Computed values

HSE06@PBE predicts that cubic antiperovskite NSbSr3 (in the Sr3NBi lattice) has a calculated smallest direct gap of 1.201 eV. Measurements on unstrained NSbSr3 (Pm-3m) find a band gap of 1.15 eV (powder, diffuse reflectance).